Simulation summary

| Formula | Symmetry | Method | Remark | net spin moment [μB/atom] | lab value |
|---|---|---|---|---|---|
| CuVSi2 | P63/mmc | DFT-r2SCAN | - | 0.00 | - |
| MoBi2O5 | Pc | r²SCAN+rVV10 | - | 0.00 | - |
| VAu2Sb | Pmma | r²SCAN+rVV10 | the magnetic order is undecided | 0.07 | - |
| ZnMgCa2As2Cl2 | P3m1 | DFT-r2SCAN | - | 0.00 | - |
| IrCaSb | Pnma | DFT-r2SCAN | - | 0.00 | - |
| ScCo2Sr2N3 | Pmc21 | DFT-r2SCAN | - | 0.00 | - |
| WFe2Be | Fm-3m | DFT-r2SCAN | the magnetic order is undecided | 0.00 | - |
| Fe2Bi2O5 | Cmce | r²SCAN+U+rVV10 | - | 0.00 | - |
| Te2S | Cm | r²SCAN+rVV10 | - | 0.00 | - |
| Sn2SrSe5 | Cmcm | DFT-r2SCAN | - | 0.00 | - |
| Ti3WO8 | C2/m | r²SCAN+rVV10 | - | 0.00 | - |
| Fe8CoRuRh6 | Pm-3m | DFT-r2SCAN | - | 2.25 | - |
| Cu7O3 | C2/m | DFT-r2SCAN | - | 0.00 | - |
| GaInSc6B2 | Fm-3m | DFT-r2SCAN | - | 0.00 | - |
| Mo3BN5 | P1 | DFT-r2SCAN | - | 0.00 | - |
| CaSrGe2O6 | Pmn21 | r²SCANh | - | 0.00 | - |
| Cu2Y2O5 | I41/amd | DFT-HSE06 | - | 0.00 | - |
| SrMnWO6 | Pmmm | r²SCAN+U | - | 0.00 | - |
| CaFeO2 | C2/m | r²SCAN+U | - | 0.00 | - |
| Sn2HgSbAs | Imma | r²SCAN+rVV10 | - | 0.00 | - |
| FeSnSe3 | C222 | r²SCAN+rVV10 | - | 0.00 | - |
| post-spinel Mn3O4 | - | r²SCAN+U | - | 0.00 | Mn3O4 (I41/amd): saturation moment per atom 0.267 μB (in a field of 10 kOe) |
| Fe2SrSiO5 | P21/c | r²SCAN+U | - | 0.00 | - |
| CdMnO3 | Pnma | r²SCAN+U | the magnetic order is undecided | 0.60 | - |
| IrAsS3 | Pnma | DFT-r2SCAN | - | 0.00 | - |
| KAlSiSe4 | I222 | r²SCAN+rVV10 | - | 0.00 | - |
| Li2CuO2 | Immm | r²SCAN+U | - | 0.00 | saturation moment per atom 0.198 μB (single crystal, in a saturating field, 1.45 K, pulsed-field magnetization to 60 T) |
| FeNi2SbO6 | R3 | r²SCAN+U | - | 0.00 | - |
| Cr5B4 | P4/m | DFT-r2SCAN | - | 0.27 | - |
| V5B6 | Cmmm | DFT-r2SCAN | - | 0.00 | - |
| AlNbTi4 | Cmmm | DFT-r2SCAN | - | 0.00 | - |
| Sn3MoNb12 | Pmmm | DFT-r2SCAN | - | 0.00 | - |